Calculated properties

Within PBEsol, tetragonal Rh₂CuAl₄ (P4/mmm) (remark: doubtful) is found to have a density of electronic states g(E) within roughly 0.2 eV on either side of the Fermi level of 0.392 states/eV per atom.
Within PBEsol, orthorhombic RuRh₂Zn (Cmmm) is found to have a bulk elastic modulus of 256 GPa.
orthorhombic ordered SrSe₀.₂₅S₀.₇₅ (Cmmm) was studied in r²SCAN+rVV10 (remark: doubtful), where its CBM effective mass equals 0.40 m_e.
Within r²SCAN, tetragonal La₂YSnN (P4/mmm) is found to have a mean atomic volume of 25 Å³/atom.
Within r²SCAN+D3(BJ), Pt3Se4Te2 (P3m1) (at 2 GPa) is found to have a lattice parameter a of 3.842 Å, a cell length c of 14.84 Å, a mass density of 10.13 g cm⁻³, an avg. NN distance r_NN of 2.566 Å, a minimum first-shell distance around Se of 2.533 Å and a first-shell Se bond distance (max.) of 2.560 Å.
triclinic ordered BeZn₁.₅Cd₀.₅Se₂Te (P1) was studied in DD-PBE0+SOC, where its calculated bandgap equals 2.3 eV.
rhombohedral ordered SrS₀.₅Se₀.₅ (R-3m) was studied in PBEsol (remark: without LO-TO splitting), where its ω_max(Γ) equals 208 cm⁻¹.
orthorhombic SnO₂ (Ima2) was studied in PBEsol (remark: doubtful: it relaxed to a cell whose proportions differ from the given one's by over 8%), where its calculated bandgap equals 2.3 eV. Experimentally, SnO2 (P42/mnm) has a band gap of 3.5 eV (n-type electrode).
orthorhombic ordered Zr₀.₂₅Ti₀.₇₅N (Pmmm) was studied in r²SCAN, where its mass density equals 5.917 g cm⁻³, its avg. NN distance r_NN equals 2.129 Å, its lattice parameter a equals 3.064 Å, its b lattice parameter equals 4.343 Å, its cell length c equals 6.135 Å and its average distance from the Zr site to its 6 nearest neighbors equals 2.205 Å.
triclinic La₂GdAl₃Te₆ (P1) was studied in TPSSh, where its net magnetic moment μ equals 0.6 μ_B/atom.
MoTeS4 (P2/m) was studied in MN15-L, where its net magnetic moment μ equals 0.3 μ_B/atom.
Within TM, CuAu-ordered InCuTe₂ (P-4m2) is found to have a mean atomic volume of 30 Å³/atom. In experiments on InCuTe2 (I-42d), the volume is 29.33 Å³/atom (diffraction).